| compound | symmetry | system | functional | remark | result | expt. |
|---|---|---|---|---|---|---|
| Ni$_{2}$MnTe$_{3}$ | P6$_{3}$/mmc, no. 194 | - | r2SCAN+rVV10 | - | net magnetization 0.00 μB per atom | - |
| Li$_{2}$CaAg | Pnna, no. 52 | (110) surface | r2SCAN | - | vacuum work function 2.84 eV | - |
| BaNiSi$_{2}$ | Cmcm, no. 63 | - | r2SCAN | - | average volume per atom 20.4 A^3/atom | - |
| LiMgN | Pnma, no. 62 | - | r2SCAN+rVV10 | - | average volume per atom 10.3 A^3/atom | - |
| low-temperature orthorhombic La$_{2}$NiO$_{4}$ | - | - | HSE06 | - | theoretical band gap E$_{g}$ 3.61 eV | optical gap 4.0 eV (for charge-transfer excitations, at an unstated temperature) |
| Tl$_{4}$Mo$_{5}$O$_{17}$ | P$\bar{1}$, no. 2 | - | DD-r2SCANH with spin-orbit coupling | - | DD-r2SCANH minimum direct gap minus fundamental gap 0.05 eV | - |
| Fe$_{3}$Sn$_{4}$ | C2/m, no. 12 | - | r2SCAN | - | average volume per atom 19.1 A^3/atom | - |
| BiGaSe3 | Ama2 | neutral Se vacancy, Se-rich | r2SCAN+D4 | - | energy of formation 2.05 eV | - |
| GaCr$_{4}$Se$_{8}$ | F$\bar{4}$3m, no. 216 | (100) surface | r2SCAN | on (100), nearest to Cr and Se | r²SCAN co-adsorption energy of adjacent CH$_{4}$ fragments 1.86 eV | - |
| Pt3Ge | I4/mcm | - | r2SCAN, for its lowest face | - | surface energy γ 1.33 J/m2; Φ 5.32 eV | - |
| fcc Sr | - | (110) surface | r2SCAN | - | vacuum work function 2.59 eV | Sr (Fm-3m): work function 2.7 eV (photoelectric, photocathode table) |
| Sc$_{2}$ZrO | Cmmm, no. 65 | - | r2SCAN | - | ΔH$_{f}$ -1.57 eV per atom | - |